Calculated properties

Experimentally, Nb3Al (Pm-3n) has a formation enthalpy of -77 kJ/mol (powder, 298 K, Knudsen effusion vapour pressure). According to DFT (PBEsol), A15 triniobium aluminide has a formation energy from the elements of -0.18 eV atom⁻¹.